Rh2O3(II)-type diindium trioxide, +4.5% biaxial strain in the (001) plane by r2SCAN -> lattice parameter a 8.333 angstrom, unit cell dimension b 5.764 angstrom, unit-cell parameter c 5.399 angstrom, D_calc 7.111 g/cm³, average nearest-neighbor distance 2.161 angstrom, shortest bond length from O to its first coordination sphere 2.132 angstrom [experiment: In2O3 (Pbcn): a = 7.929, b = 5.482, c = 5.59 Å (powder, on the paper's own axes); unstrained In2O3 (D5_3, Ia-3): density = 7.179 g/cm³]
SrMg2Y [P4/mmm] by PBEsol -> lattice parameter a 3.942 angstrom, unit-cell parameter c 7.854 angstrom, D_calc 3.064 g/cm³, average nearest-neighbor distance 3.342 angstrom
MoTa2Ti [P4/mmm] by PBEsol -> lattice parameter a 3.200 angstrom, unit-cell parameter c 6.521 angstrom, D_calc 12.58 g/cm³, average nearest-neighbor distance 2.767 angstrom
Sn2GeSi [R3m], +1.5% biaxial strain in the (0001) plane by r2SCAN -> lattice parameter a 4.356 angstrom, unit-cell parameter c 20.89 angstrom, D_calc 4.908 g/cm³, average nearest-neighbor distance 2.630 angstrom, shortest bond length from Si to its first coordination sphere 2.610 angstrom, first-shell Si bond distance (max.) 2.646 angstrom
B2CdO6Pb [R-3] by r2SCAN -> lattice parameter a 4.934 angstrom, unit-cell parameter c 16.09 angstrom, D_calc 6.422 g/cm³, average nearest-neighbor distance 1.549 angstrom, shortest bond length from B to its first coordination sphere 1.376 angstrom, first-shell B bond distance (max.) 1.376 angstrom
As3Ba3In2P [C2], at 1 GPa by HSE06 -> lattice parameter a 14.24 angstrom, unit cell dimension b 11.03 angstrom, unit-cell parameter c 7.144 angstrom, D_calc 5.313 g/cm³, average nearest-neighbor distance 2.808 angstrom, shortest bond length from In to its first coordination sphere 2.571 angstrom
BInIrNi2 [P4/mmm] by r2SCAN -> lattice parameter a 3.947 angstrom, unit-cell parameter c 4.050 angstrom, D_calc 11.45 g/cm³, average nearest-neighbor distance 2.147 angstrom, avg. distance from B to its 6 NNs 1.991 angstrom
CdCu2SSe3Sn [Cm] by r2SCAN -> lattice parameter a 8.172 angstrom, unit cell dimension b 8.183 angstrom, unit-cell parameter c 6.964 angstrom, D_calc 5.501 g/cm³, average nearest-neighbor distance 2.396 angstrom, β (conventional cell) 125.6 °